zincblende SiGe, under +1.12% shear between [110] and [001]
functional: HSE06@PBE
calculated direct gap Eg,dir: 2.428 eV

GeSnC₂ (P-6m2)
functional: rVV10
average volume per atom: 18.3 Å³ per atom

PbSnSSe (Pmc2₁)
functional: DFT (LDA)
average volume per atom: 24.7 Å³ per atom

Al₄CuTi (Amm2), +0.5% (001) biaxial strain
functional: DFT (PBE)
average volume per atom: 15.3 Å³ per atom

layered perovskite RuSr₂O₄
functional: CHGNet 0.3.0 (machine-learned potential)
average volume per atom: 14.1 Å³ per atom
observed: volume = 13.55 Å³/atom (100 K, diffraction)

Sc₃BBi (Pm-3m)
functional: DFT (PBEsol)
formation enthalpy: -0.61 eV atom⁻¹

C, sheet
functional: MACE-MPA-0 (machine-learned potential)
remark: without LO-TO splitting
highest phonon wavenumber at q = 0 (without LO–TO splitting): 1225 1/cm

Zr₂SrBaO₆ (Pmm2)
functional: SevenNet-l3i5 (machine-learned potential)
remark: without LO-TO splitting
highest phonon wavenumber at q = 0 (without LO–TO splitting): 720 1/cm

Pb2CrMoO8 (I-4m2), on the lattice of Ca2CrMoO8
functional: DFT (PBE)
remark: doubtful
average electron effective mass: 0.88 m₀

Ag2LiScF6 (Fm-3m), at 6 GPa
functional: DFT (PBE)
unit cell dimension a: 7.842 angstrom
density: 5.257 g cm⁻³
nearest-neighbor distance averaged over all atoms: 2.101 angstrom

ZrPbO₃ (P4mm)
functional: rVV10
orientationally averaged effective hole mass (harmonic average): 0.599 m₀

RhSc₆Te₂ (P-62m)
functional: DFT (PBEsol)
density: 5.437 g cm⁻³
nearest-neighbor distance averaged over all atoms: 2.843 angstrom
unit cell dimension a: 7.705 angstrom
unit-cell parameter c: 3.730 angstrom
average distance from the Rh site to its 6 nearest neighbors: 2.643 angstrom
observed: a = 7.74 Å (polycrystal, 295 K, powder X-ray diffraction)

Mn₃Pt (Pm-3m)
functional: r2SCAN+rVV10
remark: not the ground state
density of electronic states g(E) within roughly 0.2 eV on either side of the Fermi level: 0.971 states/eV per atom
spin polarisation of the electronic states near the Fermi level: 17.82 %
maximum site-projected spin moment: 3.317 μ_B
observed: ordered moment = 3 μB (Cu3Au type, for Mn, 77 K, atomically ordered)

FeB-type YPt (Pnma)
functional: DFT (PBEsol)
density: 11.04 g cm⁻³
nearest-neighbor distance averaged over all atoms: 2.852 angstrom
unit cell dimension a: 6.918 angstrom
length of lattice vector b: 4.490 angstrom
unit-cell parameter c: 5.503 angstrom
average distance from the Pt site to its 2 nearest neighbors: 2.859 angstrom

InHgCs₂Br₆ (P4/mmm)
functional: optB88-vdW
average volume per atom: 35.1 Å³ per atom

GeBi₂Sb₂S₇ (P3m1)
functional: HSE06@PBE
calculated direct gap Eg,dir: 0.956 eV

Ga₄PAs₃ (Amm2), -3% (001) biaxial strain
functional: DFT (LDA)
calculated direct gap Eg,dir: 0.704 eV
observed: Ga4PAs3 (alloy, F-43m): band gap = 1.72 eV (film, photoluminescence)

ZrAl3-type InPd₃ (I4/mmm)
functional: DFT (PBEsol)
remark: doubtful
density of electronic states g(E) within roughly 0.2 eV on either side of the Fermi level: 0.369 states/eV per atom

WMoS3Te (P3m1), -0.8% biaxial strain in the (0001) plane
functional: PBE+D3(BJ)
unit cell dimension a: 3.207 angstrom
unit-cell parameter c: 25.17 angstrom
density: 7.462 g cm⁻³
nearest-neighbor distance averaged over all atoms: 2.457 angstrom
shortest center-to-vertex distance in the S coordination polyhedron: 2.393 angstrom
longest S–neighbour distance in the first coordination sphere: 2.419 angstrom

CoGa2 (P4/mmm), on the lattice of AgGa2
functional: PET-OMat-S (machine-learned potential)
lowest optical-branch frequency at the BZ center (negative for an imaginary mode): 87.73 1/cm

Al₆WTi (P4/mmm), (001) biaxial strain, ε∥ = -2.4%, ε⊥ = 0
functional: PET-OMAD-S (machine-learned potential)
remark: without LO-TO splitting
highest phonon wavenumber at q = 0 (without LO–TO splitting): 404 1/cm

CdCaCl₄ (C2/m)
functional: DFT (LDA)
remark: doubtful: it includes the strain energy of another functional's geometry
formation enthalpy: -1.90 eV atom⁻¹

Mo₃WS₈ (Imm2)
functional: PBE+D3(BJ)
remark: doubtful
average electron effective mass: 0.57 m₀

1T-SnSe₂, -0.75% uniaxial deformation along [1-100]
functional: LDA (VWN)
calculated bandgap energy: 0.17 eV
observed: SnSe2 (P-3m1): band gap = 1.0 eV (n-type)

MoN₂ (P6₃/mmc)
functional: DFT (PBE)
remark: without LO-TO splitting
highest phonon wavenumber at q = 0 (without LO–TO splitting): 1105 1/cm

Rh (Fm-3m)
functional: optB88-vdW
B0: 260 GPa
observed: bulk modulus = 264.78 GPa (298 K)

PbSiO₃ (Pm-3m)
functional: DFT (r2SCAN)
polycrystalline shear modulus in the Voigt-Reuss-Hill approximation: 140.7 GPa
modulus of elasticity (Hill average): 352.1 GPa
second-order elastic constant C11: 326.4 GPa
second-order elastic constant C12: 191.0 GPa
second-order elastic constant C44: 228.6 GPa
observed: PbSiO3 (amorphous): Young's modulus = 44.08 GPa

R8 Si (R-3), -0.5% (0001) biaxial strain
functional: spline MEAM (force field)
remark: doubtful: this method may have relaxed the cell to another structure than the given one
lowest optical-branch frequency at the BZ center (negative for an imaginary mode): 264.8 1/cm

Ni2P2S3Se3 (R3)
functional: DFT (r2SCAN)
maximum site-projected spin moment: 1.369 μ_B

Zn₃Mn (Pm-3m)
functional: DFT (PBEsol)
remark: not the ground state
B0: 103 GPa

Pb₂Sr₂O₃S (Fmm2), +0.8% (001) biaxial strain
functional: rev-vdW-DF2
unit cell dimension a: 7.749 angstrom
length of lattice vector b: 10.59 angstrom
unit-cell parameter c: 8.294 angstrom
density: 6.538 g cm⁻³
nearest-neighbor distance averaged over all atoms: 2.473 angstrom
shortest center-to-vertex distance in the S coordination polyhedron: 2.823 angstrom

Ca₂Li₂SbAs (Pmm2), -1.2% uniaxial deformation along [100]
functional: DFT (PBE)
longest Ca–neighbour distance in the first coordination sphere: 3.471 angstrom
avg. transverse strain εT: 0.152 %